DFT results

compound; symmetry; functional; shear modulus G [GPa]; modulus of elasticity in tension [GPa]; measured
Zn2NiTa2O8; C2/c; r2SCAN+U; 58; 156; -
τ-Nb₂Co₂₁B₆; -; r²SCAN; 108; 282; -
orthorhombic SmCrB₄; Pbam; r2SCAN+rVV10; 204; 458; -
hexagonal La₁₂Ni₂₃Rh₃₆Cu; P6̄m2; r²SCAN; 72; 191; -
monoclinic Ag₈PdGa₇O₁₆; C2/m; r²SCAN; 45; 123; -
Ni7InSi16; Fm-3m; r²SCAN; 26; 73; -
monoclinic PtGeBi; P2/m; r²SCAN; 27; 75; -
orthorhombic Sr₃LaMn₂O₈; Amm2; r²SCAN; 78; 198; -
cubic Co₂InGe; Fm3̄m; r²SCAN; 17; 50; -
Ba7AlTa16O48; P1; PBEsol; 33; 87; -
alpha-copper indium diselenide; -; r2SCAN+rVV10; 23; 61; shear modulus 21.81 GPa (polycrystal, 295 K, from pulse-echo speeds of sound), Young's modulus 68.8 GPa (chalcopyrite, ultrasound)
tetragonal ScPd₅Se; P4/mmm; r²SCAN; 48; 129; -
orthorhombic LaCu₅Ga₇; Imm2; r²SCAN; 55; 140; -
rock-salt scandium monosulfide; Fm3̄m; PBEsol; 58; 149; -
SrNi2Ga2; Fddd; r²SCAN; 13; 38; -
rhombohedral CsSn₄S₈; R3̄m; r²SCAN; 10; 26; -